We ran GGA-PBEsol on ordered W0.2Mo0.8 (C2/m, no. 12) (remark: without LO-TO splitting) and found that its highest Γ-point phonon frequency is 253 cm^-1. When Mo5Ta (Cmmm, no. 65) (at 10 GPa) is calculated with r²SCAN, the d_max from Mo to its first coordination shell is 2.729 Å and the volume change is -3.485 %. We ran HSE on SrLaInSn (F-43m) and found that its average volume per atom is 31.7 A^3/atom. We ran GFN1-xTB (tight binding) on ordered Si0.5Ge0.5 (Fmmm, no. 69) (-1% biaxial strain parallel to (001)) and found that its calculated band gap is 0.00 eV. Experiment gives Si0.5Ge0.5 (alloy, amorphous) an optical gap of 1.45 eV (film, hydrogenated a-Si,Ge:H, about 50 at.% Ge, glow discharge, Tauc plot). We ran r2SCAN+SOC on BiCu2LiS4 (I-42m, no. 121) (+1.5% biaxial strain parallel to (001)) and found that its density of states within about 0.2 eV of the Fermi energy is 0.411 states/eV per atom, its strain energy E_s is 1.275 meV/atom and its mean in-plane stress (negative in compression) is 0.759 GPa. We ran r²SCAN on Sn2Mo2LaC (P4/mmm, no. 123) and found that its average volume per atom is 19.5 A^3/atom. When Pt3Sc2Mg2 (R-3m, no. 166) is calculated with PET-MAD-S 1.6 (machine-learned potential) (remark: without LO-TO splitting), the highest Γ-point phonon frequency is 297 cm^-1. We ran r²SCAN on BaZn2Si (R-3m) and found that its average volume per atom is 23.5 A^3/atom. When Lu4Ba3O9 (R3, no. 146) (under +0.75% shear between [1-100] and [0001]) is calculated with r²SCAN, the ⟨d_NN⟩ is 2.268 Å, the distance from oxygen to the closest atom in its first coordination shell is 2.158 Å and the d_max from O to its first coordination shell is 2.362 Å. We ran HSE06+D3(BJ) on FeNO2F6 (Cmmm, no. 65) (at 6 GPa) and found that its total magnetic moment per atom is 0.30 μB per atom. We ran r2SCAN+rVV10 on SrO4I2 (Ccce) and found that its average volume per atom is 18.7 A^3/atom. When ordered RuGa0.5Al0.5 (Fm-3m, no. 225) (constrained to the Co2GaAl lattice) is calculated with HSE, the calculated band gap is 0.00 eV. We ran HSE on L12 Rh3Zr and found that its lowest zone-center optical phonon frequency (negative if imaginary) is 162.8 cm^-1. When RbAlCl6 (P1) is calculated with GGA-PBEsol, the average volume per atom is 33.1 A^3/atom. When BiLi2K (Pmmn, no. 59) is calculated with HSE, the ρ_calc is 3.742 g/cm³, the ⟨d_NN⟩ is 3.024 Å, the a is 4.857 Å, the length of lattice vector b is 7.188 Å, the c lattice constant is 6.659 Å and the average nearest-neighbor distance at the 12-coordinate K site is 3.742 Å. When MnPt (Pm-3m, no. 221) is calculated with HSE12 (remark: not the ground state), the average volume per atom is 15.3 A^3/atom. Measurements on MnPt (P4/mmm) find a volume of 14.66 Å³/atom (diffraction). When Cd3STe2 (P-3m1, no. 164) (constrained to the Ca3STe2 lattice) is calculated with MS-B86bl, the density of states within about 0.2 eV of the Fermi energy is 0.372 states/eV per atom. We ran MACE-MPA-0 (machine-learned potential) on ZnRuNa2C6N6 (Fm-3m, no. 225) and found that its incompressibility is 65 GPa. When GaIr2Sc (Fm-3m, no. 225) (-2% biaxial strain parallel to (110)) is calculated with HSE, the average volume per atom is 14.5 A^3/atom. When LiBrF4 (I-4, no. 82) is calculated with HSE, the calculated band gap is 5.19 eV. We ran PBE0 on AlInSc2N4 (Pm, no. 6) (remark: without LO-TO splitting) and found that its highest Γ-point phonon frequency is 686 cm^-1. We ran r²SCAN on InY2CaC (P4/mmm, no. 123) (remark: doubtful) and found that its c-axis Drude plasma frequency is 2.105 eV and its ρλ figure of merit for c-axis transport is 26.71 10⁻¹⁶ Ω m². We ran GGA-PBEsol on AgSbSe (Pnma) (remark: without LO-TO splitting) and found that its highest Γ-point phonon frequency is 223 cm^-1. When La2Ti4Pd3Rh (Amm2) is calculated with optB88-vdW (remark: doubtful: it includes the strain energy of another functional's geometry), the energy relative to the composition-weighted average of LaTi2Rh2 and LaTi2Pd2 in their I4/mmm forms is -11.80 meV/atom.